Calculated properties

| compound | space group | case | functional | remark | result | measured |
|---|---|---|---|---|---|---|
| PtIr₃Nb₄ | P2/m | at 5 GPa | PET-MAD-S 1.6 (machine-learned potential) | - | mean atomic volume 16 A^3/atom | - |
| LiAu₇ | I4/mmm | - | LDA | doubtful: it includes the strain energy of another functional's geometry | ΔEf -0.2 eV atom⁻¹ | - |
| SnCdBeO₄ | P4̄2₁m | - | PBEsol | - | me* 0.12 m_e | - |
| C₁₀H₁₀Cl₂HgN₆O₂ | P1̄ | at 1 GPa | HSE06+D3 | - | theoretical band gap Eg 3.6 eV | - |
| In₃PAs₂ | P3̄m1 | - | GFN1-xTB (tight binding) | - | c44 91.74 GPa; VRH Poisson's ratio 0.346; longitudinal sound speed in the polycrystalline material 4.277 km s⁻¹; transverse elastic wave velocity in the polycrystal 2.075 km s⁻¹; elastic Debye temperature θD 257.9 K | - |
| PdCuCo₁₀ | P6̄m2 | - | optB88-vdW | - | average DOS within approximately ±0.4 eV of the Fermi level 1.006 states/eV per atom; electron spin polarization in an energy window around EF -43.22 %; largest local magnetic moment (spin contribution) 1.657 Bohr magnetons | - |
| L12 GaFe₃ | - | +2% uniaxial strain along [110] | MACE-MPA-0 (machine-learned potential) | - | mean atomic volume 12 A^3/atom | unstrained GaFe3 (Pm-3m): volume = 12.67 Å³/atom (diffraction) |
| WCrNi6 | Pmm2 | -1% uniaxial strain along [010] | PBEsol | - | magnetic moment 0.0 μ_B/atom | - |
| ReNi5Al | P4/mmm | - | r2SCAN | - | theoretical band gap Eg 0.0 eV | - |
| RhLaCd₂ | Cmcm | +3% uniaxial strain along [010] | PBEsol+DMFT | - | highest long-lived on-site d-electron moment in the paramagnetic (PM) phase 0.031 Bohr magnetons; maximum instantaneous local moment of a d shell 1.087 Bohr magnetons; quasiparticle mass enhancement 1.036 | - |
| CdB₂O₄ | I4/m | on the lattice of MgB2O4 | mTASK | - | me* 0.61 m_e | - |
| Fe₃WTi₂ | P4/mmm | - | PBEsol | - | lowest zone-centre optic mode frequency (negative when imaginary) 103.2 cm⁻¹ | - |
| Al₃Cr₄Hf | P4/mmm | - | r2SCAN | - | theoretical band gap Eg 0.0 eV | - |
| Ag₂CaO₄ | I4₁/a | - | r2SCAN | - | mean atomic volume 13 A^3/atom | - |
| Ti2Fe2In | P4/mbm | - | r2SCAN | doubtful | magnetic moment 0.6 μ_B/atom | - |
| MgSnPb₃Te₅ | R3m | -3% uniaxial strain along [11-20] | N12-SX | - | theoretical band gap Eg 0.8 eV | - |
| La3LuBiSb3 | Amm2 | +1.5% biaxial strain in the (001) plane, other dimensions held | PET-OMAD-S (machine-learned potential) | doubtful: it relaxed to a cell whose proportions differ from the given one's by over 8% | ΔE vs. the undeformed cell 5.310 meV atom⁻¹; average in-plane stress (σxx + σyy)/2 (tensile > 0) 1.670 GPa | - |
| H₃GaNF₃ | Aem2 | +2.25% biaxial strain in the (010) plane | PBEsol | - | theoretical band gap Eg 5.3 eV | - |
| AlMn₂B₂ MAB phase | Cmmm | +2% uniaxial strain along [001] | HSE06 | - | average DOS within approximately ±0.2 eV of the Fermi level 0.104 states/eV per atom; electron spin polarization in an energy window around EF 98.96 %; largest local magnetic moment (spin contribution) 0.631 Bohr magnetons; ΔE vs. the undeformed cell 5.973 meV atom⁻¹; uniaxial stress (tension positive) 10.68 GPa | unstrained AlMn2B2 (Cmmm): ordered moment = 0.71 μB (for Mn, at 1.6 K, by neutron diffraction) |
| rock-salt CdTe | - | +1.5% biaxial strain in the (111) plane | GW (G0W0@PBEsol) | - | average DOS within approximately ±0.2 eV of the Fermi level 0.418 states/eV per atom; average vF 5.468 10⁵ m/s | - |
| CO₂-I | - | +1.5% uniaxial strain along [110] | HLE17 | - | me* 0.82 m_e | - |
| CaGe2S3 | I4/mmm | - | PBEsol | - | mean atomic volume 20 A^3/atom | - |
| Hf4MoIr3 | I4/mmm | - | PBEsol | - | compression modulus 217 GPa | - |
| AlB2-type TiB₂ | - | - | PBEsol | - | compression modulus 265 GPa | bulk modulus = 237 GPa |